{"compound": "(0 0 1)-oriented Ag3 In1 surface", "space_group": "Pmmn, #59", "system": "15.3 Å film", "method": "DFT-PBEsol", "density of states N(E) averaged over approximately EF ± 0.2 eV [states/eV per atom]": 0.265}
{"compound": "Pt4 Se5 Te5 Ti1", "space_group": "P3m1, #156", "system": "neutral point defect Ti_{i}, 45-atom cell", "method": "vdW-DF-C09", "density of states N(E) averaged over approximately EF ± 0.4 eV [states/eV per atom]": 0.466, "spin polarization near the Fermi level [%]": 5.73, "cell spin magnetic moment [μB]": 1.093, "largest atomic spin magnetic moment [μB]": 0.485}
{"compound": "Ga1 In3 N6 Sc2", "space_group": "C2/m, #12", "system": "neutral point defect Va_{N} (next to 1 Ga, 4 In and 1 Sc), 36-atom cell", "method": "DFT-r2SCAN", "average displacement of first-nearest-neighbor atoms away from the defect site [Å]": 0.010, "maximum host-atom displacement [Å]": 0.285}
{"compound": "Co2 Dy1 Si2", "space_group": "I4/mmm, #139", "method": "DFT-HSE06", "total magnetic moment per atom [Bohr magnetons per atom]": 1.01}
{"compound": "Al2 Ga1 In3 P6", "space_group": "Cm, #8", "system": "neutral point defect Va_{Al} (site 1 of 2), 36-atom cell", "method": "DFT-r2SCAN", "average displacement of first-nearest-neighbor atoms away from the defect site [Å]": -0.671, "maximum host-atom displacement [Å]": 2.278}
{"compound": "Hf2 Nb1 Sb1", "space_group": "P4/mmm, #123", "system": "point defect Ta_{Nb}, 1 in 8", "method": "DFT-r2SCAN", "density of states N(E) averaged over approximately EF ± 0.4 eV [states/eV per atom]": 0.614}
{"compound": "MgSc3Fe8", "space_group": "R3m", "system": "neutral Mg-on-Sc antisite (next to 12 Fe, 1 Mg and 3 Sc), 36-atom cell", "method": "DFT-r2SCAN", "average displacement of first-nearest-neighbor atoms away from the defect site [Å]": 0.000, "maximum host-atom displacement [Å]": 0.020}
{"compound": "Co2GaAl", "system": "(110) film, about 8 Å thick", "method": "DFT-PBEsol", "work function φ [eV]": 4.95}
{"compound": "Fe1 Pd6 Zn5", "space_group": "C2/m, #12", "method": "BEEF-vdW", "remark": "doubtful: it includes the strain energy of another functional's geometry", "formation enthalpy [eV/atom]": -0.43}
{"compound": "MgBeZn2Te4", "space_group": "P3m1", "system": "(11-20) surface, 4.2 Å film", "method": "DFT-HSE06", "computed VBM–CBM gap [eV]": 3.78}
{"compound": "(1 0 0)-oriented Ca4 N1 Sb2 surface", "space_group": "I4/mmm, #139", "system": "7.1 Å film", "method": "DFT-r2SCAN", "surface formation energy [J/m2]": 0.83}
{"compound": "KNaCu2Te2", "space_group": "P-3m1", "system": "(11-20) surface, 6.6 Å film", "method": "MACE-MPA-0 (machine-learned potential)", "surface formation energy [J/m2]": 0.36}
{"compound": "Cu1 Se1 Tl1", "space_group": "P4/nmm, #129", "system": "neutral point defect Va_{Se}, 24-atom cell", "method": "rev-vdW-DF2", "computed width of the largest electronic gap close to EF [eV]": 0.239, "computed highest occupied to lowest unoccupied eigenvalue gap [eV]": 0.239, "observed": "Cu1 Se1 Tl1 (P4/nmm): band gap = 0.56 eV (polycrystal, doped, Arrhenius fit of Hall carrier density)"}
{"compound": "(0 1 0)-oriented Co1 Ni3 Pd1 surface", "space_group": "Cm, #8", "system": "7.6 Å film", "method": "DFT-HSE06", "remark": "doubtful: the cells may be in different spin or electronic states, so their differences needn't come from the stated change", "density of states N(E) averaged over approximately EF ± 0.2 eV [states/eV per atom]": 0.200, "spin polarization near the Fermi level [%]": 12.21, "largest atomic spin magnetic moment [μB]": 2.424}
{"compound": "(10-10)-oriented Ni1 Rh2 Zn3 surface", "space_group": "P-3m1, #164", "system": "7.2 Å film", "method": "DFT-PBEsol", "work function φ [eV]": 4.70}
{"compound": "CaTaGe", "space_group": "P4/nmm", "system": "(101) surface, 7.2 Å film", "method": "DFT-PBEsol", "surface formation energy [J/m2]": 1.77}
{"compound": "B2 Ni2 Pd1 Ru1", "space_group": "Fmm2, #42", "method": "BEEF-vdW", "remark": "doubtful: the average over energy may be far from the value at the Fermi level itself, and can even change the other way", "density of states N(E) averaged over approximately EF ± 0.4 eV [states/eV per atom]": 0.713}
{"compound": "Hg2Zn4S2TeSe3", "space_group": "Cm", "method": "Stillinger-Weber (force field)", "modulus of rigidity (Hill average) [GPa]": 27.75, "Hill Young's modulus EH [GPa]": 73.62, "highest zone-center phonon frequency of the computed cell [1/cm]": 420.0, "E_mix (ref. HgZn2SSe2 and HgZn2STe2, both P3m1) [meV/atom]": 3.41, "polycrystalline Poisson's ratio ν (Hill average)": 0.327, "aggregate compressional wave velocity VP [km/s]": 4.172}
{"compound": "Mo4Pd7Pt", "space_group": "C2", "method": "DFT-r2SCAN", "density of states N(E) averaged over approximately EF ± 0.4 eV [states/eV per atom]": 0.630, "E_mix (ref. MoPt2 and MoPd2, both Immm) [meV/atom]": -7.737}
{"compound": "(0 0 1)-oriented Nb1 Ti2 surface", "space_group": "I4/mmm, #139", "system": "8.7 Å film", "method": "r2SCAN+SOC", "density of states N(E) averaged over approximately EF ± 0.2 eV [states/eV per atom]": 1.732}
{"compound": "Co1 Fe1 Ti1 V1", "space_group": "F-43m, #216", "method": "PBEsol+DMFT", "maximum long-time d-shell magnetic moment in the paramagnetic phase [μB]": 0.716, "maximum short-time (τ = 0) d-shell moment [μB]": 1.964}
{"compound": "(1 0 0)-oriented Mo2 O6 W1 surface", "space_group": "P42/mnm, #136", "system": "9.8 Å film", "method": "DFT-r2SCAN", "density of states N(E) averaged over approximately EF ± 0.2 eV [states/eV per atom]": 0.332}
{"compound": "(11-20)-oriented Ba1 Ca1 Ga1 Ir1 surface", "space_group": "R3m, #160", "system": "4.3 Å film", "method": "r2SCAN+D3(BJ)-ATM+SOC", "density of states N(E) averaged over approximately EF ± 0.2 eV [states/eV per atom]": 0.660}
{"compound": "SnGeSe2", "space_group": "Cm", "system": "neutral Ge-on-Se antisite (site 1 of 8), 48-atom cell", "method": "DFT-PBEsol", "average displacement of first-nearest-neighbor atoms away from the defect site [Å]": -0.137, "maximum host-atom displacement [Å]": 0.186}